Computed values

ordered PtSe0.25S0.75 in I-42m was studied in r2SCAN (remark: doubtful), where its harmonic average of the effective mass of holes over crystal directions equals 0.487 m0. Cs2Rb4OTe2 in C2/m was studied in PBEsol, where its volume equals 38 Å^3/atom. ordered Sc0.5Ga0.5N in C2/m (at the lattice parameters of ScInN2) was studied in DD-RSH-CAM, where its computed bandgap equals 2.0 eV. TaSiP2 in Amm2 was studied in PBEsol, where its frequency of the lowest Γ-point optical mode (negative values denote imaginary frequencies) equals 61.45 1/cm. Within PBEsol, ordered CsSnP0.5Sb0.5 in P3m1 is found to have an incompressibility of 25 GPa. ordered Ba0.25Sr0.75O2 in Imm2 was studied in r2SCAN, where its static k value equals 7. Within r2SCAN+D4, Na6OSe2 in P-3m1 is found to have a harmonic average of the effective mass of holes over crystal directions of 0.774 m0. NiAl2 in Fm-3m was studied in LDA, where its density of states within about 0.2 eV of the Fermi energy equals 0.422 states/eV per atom and its mean magnitude of the group velocity on the Fermi surface equals 9.089 10⁵ m/s. Within HISS, α-KrF2 (external pressure of 4 GPa) is found to have a computed bandgap of 6.0 eV. Within r2SCAN, Hf2Pt2GeSn in R3m is found to have a ρ of 12.79 g/cc, a mean nearest-neighbor separation of 2.664 Å, a cell length a of 4.414 Å, a c-axis length of 21.66 Å and a d_avg (Hf site to first-shell neighbours) of 2.885 Å. rock-salt NbC in Fm-3m was studied in PBEsol, where its volume equals 11 Å^3/atom. Measurements on NbC (Fm-3m) find a volume of 11.16 Å³/atom (diffraction). Within PBEsol, La4SeS3F4 in Fmm2 is found to have a static k value of 19.